Simulation summary

Pb$_{2}$TeS [P4/mmm, No. 123] / GGA-PBEsol (remark: doubtful) / maximum zone-centre vibrational frequency of the computational cell 113.7 1/cm
PbBaSe$_{2}$ [P4/mmm, No. 123] / GGA-PBEsol (remark: doubtful) / maximum zone-centre vibrational frequency of the computational cell 154.8 1/cm
fcc lithium / GGA-PBEsol / maximum zone-centre vibrational frequency of the computational cell 351.4 1/cm / isotropic Poisson ratio (VRH) 0.319 [expt.: Li (bcc, Im-3m): Poisson's ratio 0.36 (298 K)]
gray tin (tin) / GGA-PBEsol / maximum zone-centre vibrational frequency of the computational cell 182.9 1/cm / isotropic Poisson ratio (VRH) 0.277 / v$_{L}$ (polycrystal) 3.545 km s⁻¹ / v$_{t}$ (polycrystal) 1.969 km s⁻¹ / Debye temperature Θ$_{D}$ from the average sound velocity 199.8 K [expt.: Debye temperature 210 K (gray); Sn (I41/amd): longitudinal speed of sound 3300 m/s (293 K), transverse speed of sound 1.67 km/s (polycrystal, 295 K); Sn (tetragonal, I41/amd): Poisson's ratio 0.33 (298 K)]
rock-salt HfN [Fm-3m] / GGA-PBEsol / maximum zone-centre vibrational frequency of the computational cell 519.2 1/cm / isotropic Poisson ratio (VRH) 0.253 / v$_{L}$ (polycrystal) 6.098 km s⁻¹ / v$_{t}$ (polycrystal) 3.506 km s⁻¹ / Debye temperature Θ$_{D}$ from the average sound velocity 516.4 K [expt.: Poisson's ratio 0.25 (cubic), Debye temperature 291 K (NaCl type, 298 K, diffraction, X-ray Debye-Waller factors)]
Al$_{4}$Pt$_{3}$Ni [Im-3m, No. 229] / PET-OMAD-S (machine-learned potential) / maximum zone-centre vibrational frequency of the computational cell 318.8 1/cm / ΔH$_{mix}$ relative to NiAl (Pm-3m) and PtAl (Pm-3m) 17.14 meV/atom
galena (lead sulfide) / GGA-PBEsol (remark: doubtful) / maximum zone-centre vibrational frequency of the computational cell 120.5 1/cm
zinc-blende beryllium selenide / GFN1-xTB (tight binding) / maximum zone-centre vibrational frequency of the computational cell 619.2 1/cm
Ba$_{2}$Cl$_{3}$F [Pn-3m, No. 224] / PET-OMAD-S (machine-learned potential) / maximum zone-centre vibrational frequency of the computational cell 202.1 1/cm
AgCa$_{3}$ [Pm-3m, No. 221] / GGA-PBEsol / maximum zone-centre vibrational frequency of the computational cell 223.9 1/cm
Li8ICl7 [Fm-3m] / GGA-PBEsol / maximum zone-centre vibrational frequency of the computational cell 458.2 1/cm / ΔH$_{mix}$ relative to LiCl (Fm-3m) and LiI (Fm-3m) 32.99 meV/atom
Ca$_{3}$SrS$_{4}$ [Pm-3m, No. 221] / GGA-PBEsol / maximum zone-centre vibrational frequency of the computational cell 267.7 1/cm / ΔH$_{mix}$ relative to SrS (Fm-3m) and CaS (Fm-3m) 24.20 meV/atom
GaIn$_{3}$Sb$_{4}$ [P-43m, No. 215] / GGA-PBEsol / maximum zone-centre vibrational frequency of the computational cell 193.1 1/cm / ΔH$_{mix}$ relative to GaSb (F-43m) and InSb (F-43m) 10.10 meV/atom
zinc-blende aluminum arsenide [F-43m, No. 216] / GGA-PBEsol / maximum zone-centre vibrational frequency of the computational cell 354.2 1/cm
B2 CdSc / GGA-PBEsol / maximum zone-centre vibrational frequency of the computational cell 193.5 1/cm / isotropic Poisson ratio (VRH) 0.295 / v$_{L}$ (polycrystal) 4.499 km s⁻¹ / v$_{t}$ (polycrystal) 2.425 km s⁻¹ / Debye temperature Θ$_{D}$ from the average sound velocity 291.3 K
Na$_{3}$K$_{5}$O$_{4}$ [P-43m, No. 215] / GGA-PBE / maximum zone-centre vibrational frequency of the computational cell 333.6 1/cm
Li$_{3}$NaO$_{2}$ [Pn-3m, No. 224] / GGA-PBEsol / maximum zone-centre vibrational frequency of the computational cell 574.8 1/cm / shear modulus (VRH average) 15.05 GPa / Young's modulus E in the Hill approximation 42.16 GPa / isotropic Poisson ratio (VRH) 0.401
Pb$_{3}$LaTe$_{4}$ [Pm-3m, No. 221] / rev-vdW-DF2 / maximum zone-centre vibrational frequency of the computational cell 114.1 1/cm
Ga$_{3}$InSb$_{4}$ [P-43m, No. 215] / GGA-PBEsol / maximum zone-centre vibrational frequency of the computational cell 207.0 1/cm / ΔH$_{mix}$ relative to GaSb (F-43m) and InSb (F-43m) 12.84 meV/atom
CaSrO$_{2}$ [P4/mmm, No. 123] / GGA-PBEsol / maximum zone-centre vibrational frequency of the computational cell 378.4 1/cm / ΔH$_{mix}$ relative to SrO (Fm-3m) and CaO (Fm-3m) 50.68 meV/atom